crystal  space group  system  functional  bulk modulus [GPa]  expt.
ordered HgS0.5Se0.5  R3m  -  CHGNet 0.3.0+D3(BJ) (machine-learned potential)  53  -
BiPSeTe2  R3m  -  PBE+D3(BJ)  43  -
ZrTi2VS8  P2/m  -  SevenNet-0 (machine-learned potential)  52  -
CaCdAsBr  Pmm2  -  DFT (PBE)  17  -
Cs2PbSnI6  P4/m  -  PET-OMAD-S (machine-learned potential)  16  -
HfGeSi4O12  C2  -  MACE-MPA-0+D3(BJ) (machine-learned potential)  30  -
wurtzite Si0.5Ge0.5  -  -  PW91  74  -
TiNb7N8  Cmmm  -  PET-OMAD-S (machine-learned potential)  307  -
In2AlP2As  I-4m2  on the lattice of In2GaP2As  DFT (PBEsol)  69  -
Ga2AlBAs4  Pm  -  PET-OMat-S+D3(BJ) (machine-learned potential)  78  -
Pd3Fe  Pm-3m  on the lattice of Ni3Fe  DFT (PBEsol)  669  Pd3Fe (atomically ordered cubic (Cu3Au type), Pm-3m): bulk modulus 188 GPa (single crystal, high-pressure single-crystal neutron diffraction)
HgZn3Se2Te2  P3m1  -  PET-OMAD-S (machine-learned potential)  50  -
rock-salt LiCl  Fm-3m  -  SCAN  37  bulk modulus 31.8 GPa (single crystal, 295 K, single-crystal elastic constants)
ordered Ge0.2Si0.8C  R3m  -  PET-OMAD-S+D3(BJ) (machine-learned potential)  213  -
full-Heusler Co2FeAl  -  -  SevenNet-0 (machine-learned potential)  185  -
Fe3CoPt3  Cm  -  PET-OMat-S (machine-learned potential)  152  -
ZnMnTe2  Cm  -  PET-OMat-S+D3(BJ) (machine-learned potential)  44  -
luzonite-type Ga3InP4  P-43m  -  PET-OMAD-S (machine-learned potential)  75  -
BaSrRuTiO6  F-43m  -  MACE-MPA-0 (machine-learned potential)  170  -
AuGaBr4  C2/m  -  PET-OMat-S+D3(BJ) (machine-learned potential)  14  -
Pb4CdSnTe6  P-3m1  -  MACE-MPA-0 (machine-learned potential)  39  -
Sn4SSeTe2  C2/m  -  MACE-MPA-0 (machine-learned potential)  43  -
Au5PdSn6  P-3m1  -  SevenNet-0 (machine-learned potential)  70  -
Ga2NAs  P3m1  -  MACE-MPA-0 (machine-learned potential)  78  -